Calculations on AlGa$_{3}$O$_{6}$ (Cm) (-1.5% biaxial strain in the (001) plane) with SevenNet-l3i5 (machine-learned potential) yield a volume of 10 Å³ per atom. Calculations on Sn$_{2}$AuAg$_{5}$ (Amm2) with PET-OMat-S (machine-learned potential) yield a bulk modulus of 79 GPa. Calculations on wurtzite AlN (+0.75% biaxial strain in the (0001) plane) with PBE+D3(BJ) yield a volume of 10 Å³ per atom. As measured, unstrained AlN (P63mc) has a volume of 10.43 Å³/atom (diffraction). With GGA-PBE, we obtain for Sn$_{2}$GeC (P3m1) (remark: without LO-TO splitting) a top optical phonon of 500 cm⁻¹. With HSE06@PBE, we obtain for α-ZnSO$_{4}$ a calculated smallest direct gap of 5.934 eV. With SevenNet-l3i5 (machine-learned potential), we obtain for Zr$_{2}$Hf$_{2}$CN$_{2}$ (R3m) a lowest optical phonon at the zone centre (negative if imaginary) of 65.71 cm⁻¹. With GGA-PBEsol, we obtain for Ir$_{3}$V (Pm-3m) (on the lattice of TaIr3) a mean distance to the nearest neighbour of 2.746 Å and a mean distance from the V site to its 12 nearest neighbours of 2.746 Å. Calculations on Cu$_{3}$Pt$_{2}$ (R-3m) (+2% biaxial strain in the (11-20) plane) with GGA-PBE yield a volume of 14 Å³ per atom. With GGA-PBEsol, we obtain for In$_{3}$NAsSb (P3m1) (at 0.5 GPa) a change in volume of -0.862 %. Calculations on Rb2InCuCl6 (Fm-3m) with GGA-PBEsol yield a density of states within about 0.2 eV of the Fermi level of 0.166 states/eV per atom. With GGA-PBEsol, we obtain for Al$_{2}$YLaO$_{6}$ (P4/mmm) (-0.8% uniaxial strain along [001]) a lattice constant a of 5.282 Å, a lattice constant c of 3.688 Å, a density of 6.095 g/cm³, a mean distance to the nearest neighbour of 2.009 Å, a shortest distance from Al to its first shell of neighbours of 1.844 Å and a longest distance from Al to its first shell of neighbours of 1.868 Å. Calculations on TiPdSi2 (Pmn21) (+1% uniaxial strain along [100]) with PET-MAD-S 1.6 (machine-learned potential) yield an energy relative to the unstrained cell of 0.535 meV/atom and a uniaxial stress, positive in tension of 1.197 GPa. With HSE06@PBE, we obtain for SnGeO2 (P4/nmm) a calculated band gap of 1.0 eV. Calculations on AlScY$_{2}$O$_{6}$ (P-6m2) with PBEsol0 yield a calculated smallest direct gap of 5.561 eV. With r²SCAN, we obtain for β-TeVO$_{4}$ a net moment of 0.2 μB per atom. With GGA-PBE, we obtain for SnZnCdO$_{4}$ (Imma) a calculated smallest direct gap of 0.544 eV. With GGA-PBEsol, we obtain for TaRuCoAl (P4mm) an elastic Debye temperature of 407.5 K. With DFT-LDA, we obtain for SnSi7 (P-43m) (+0.5% biaxial strain in the (001) plane) a lowest optical phonon at the zone centre (negative if imaginary) of 92.87 cm⁻¹. With GGA-PBEsol, we obtain for Al$_{2}$SbAs (F-43m) a volume of 26 Å³ per atom. Calculations on TaBaNO$_{2}$ (P4/mmm) with GGA-PBEsol yield an energy of formation of -2.5 eV per atom. With SCAN, we obtain for Ni$_{2}$Pd (I4/mmm) (spins ferromagnetic) a density of states within about 0.4 eV of the Fermi level of 1.011 states/eV per atom, a spin polarisation near the Fermi level of -69.26 % and a largest spin moment on one atom of 0.954 μB. With GGA-PBEsol, we obtain for CoFe (Cmm2) (+3% biaxial strain in the (010) plane) a lattice constant a of 2.867 Å, a lattice constant b of 3.867 Å, a lattice constant c of 12.18 Å, a density of 8.469 g/cm³, a mean distance to the nearest neighbour of 2.407 Å and a shortest distance from Co to its first shell of neighbours of 2.407 Å. Experiment gives unstrained CoFe (phase not stated) a density of 8.3 g/cm³ (Permendur, nominal 50% Co). Calculations on AuO2 (Fmmm) (-3% biaxial strain in the (001) plane) with DFT-LDA yield a calculated band gap of 0.0 eV. Calculations on GeSb$_{2}$Te$_{4}$ (I-4m2) with GGA-PBE yield a lattice constant a of 6.102 Å, a lattice constant c of 12.10 Å, a density of 6.095 g/cm³ and a mean distance to the nearest neighbour of 3.021 Å. As measured, GeSb2Te4 (stable, layered, R-3m) has a density of 6.467 g/cm³ (calculated from lattice parameters).